Crystal	Space group	Case	Functional	Remark	Calculated band gap [eV]	experiment
ordered In0.5Ga0.5Bi	#115	on the lattice of InGaSb2	DFT (PBEsol)	-	0.00	-
titanium nitride	-	+3% uniaxial strain along [001]	DFT-LDA	-	0.00	unstrained TiN (rock-salt (B1), Fm-3m): band gap 0 eV (a metal, no gap)
CuNaTe	#129	-	hybrid DFT (HSE06)	-	1.65	-
boron phosphide	#42	-	DFT (r2SCAN)	-	0.15	BP (zinc blende, F-43m): band gap 2.0 eV
CrLiAsBr	#156	on the lattice of LiCrAsI	TPSS	-	0.62	-
ordered AgGa0.5Al0.5S2	#82	+0.8% biaxial strain in the (001) plane	DFT (PBE)	-	1.48	-
Al3PAs2	#119	-	r2SCAN0	-	3.02	-
RuPbO3Se	#38	-	DFT (PBE)	-	0.00	-
Al2GaAs3	#63	at 8 GPa	DFT (PBE)	-	0.00	-
Al3GaIn2Sb3As3	#8	-	SCAN	doubtful: the gap is so narrow that the bands may be crossed or inverted	0.06	-
Au4InGe	P-6m2	on the lattice of Li4InGe	DFT (PBE)	-	0.00	-
Ga3BSb4	#160	-	WC	-	0.00	-
vanadium pentasulfide	#139	-	LAK	-	0.00	-
trigonal selenium	-	+1.6% biaxial strain in the (0001) plane	optB88-vdW	-	0.70	unstrained Se (P3121): band gap 1.85 eV
B2AlSb3	#156	-	BLYP	-	0.00	-
W2Se3Te	Pmc21	-	optB88-vdW	-	0.83	-
RuZrSr2O6	#87	-1.5% biaxial strain in the (001) plane	DFT (PBEsol)	-	0.00	-
chalcopyrite zinc silicon arsenide	-	-1% biaxial strain in the (100) plane	HSE06@PBE	-	1.66	unstrained ZnSiAs2 (chalcopyrite, I-42d): band gap 1.7 eV (298 K)
ordered TiS0.5Se1.5	-	ultrathin sheet	LDA (VWN)	-	0.00	-
Tl3AsS3	#160	+2% biaxial strain in the (11-20) plane, other dimensions held	GW (G₀W₀@PBE)	-	1.54	-
ordered W0.5Mo0.5S0.75Se1.25	#156	at 8 GPa	GW (G₀W₀@PBE)	-	0.65	-
cubic perovskite lanthanum aluminate	-	+1.6% biaxial strain in the (001) plane	GW (G₀W₀@PBE)	-	4.52	unstrained LaAlO3 (perovskite, R-3c): band gap 5.6 eV
fluorite cadmium fluoride	#225	at 12 GPa	HSE06@PBE	-	5.39	CdF2 (Fm-3m) at ambient pressure: band gap 8.0 eV (approximate value)
Sn5MgO6	P4mm	-	DFT-LDA	-	0.36	-
ordered CdIn0.5Al1.5O4	#8	-	DFT (PBE)	-	1.22	-
1T-hafnium disulfide	-	-0.5% biaxial strain in the (0001) plane	PBE0	-	2.32	unstrained HfS2 (P-3m1): band gap 2.0 eV (indirect)
Cr4CN3	#221	at 7.5 GPa	LDA (VWN)	-	0.00	-
NiPdGe2	#31	+2.4% biaxial strain in the (001) plane	DFT (PBE)	-	0.00	-
SiGe	P3m1	-0.75% uniaxial strain along [0001]	SCAN	-	0.43	Si0.5Ge0.5 (alloy, amorphous): optical gap 1.45 eV (film, hydrogenated a-Si,Ge:H, about 50 at.% Ge, glow discharge, Tauc plot)
AlY2ScO6	#146	on the lattice of ScIn2AlO6	B3LYP	-	6.79	-
ordered Hg0.5Zn0.5S0.5Se0.5	#160	-3.6% uniaxial strain along [0001]	DFT-LDA	doubtful: so small a gap may close between the k-points	0.02	-
VFe	Pm-3m	-	SCAN	doubtful	0.00	-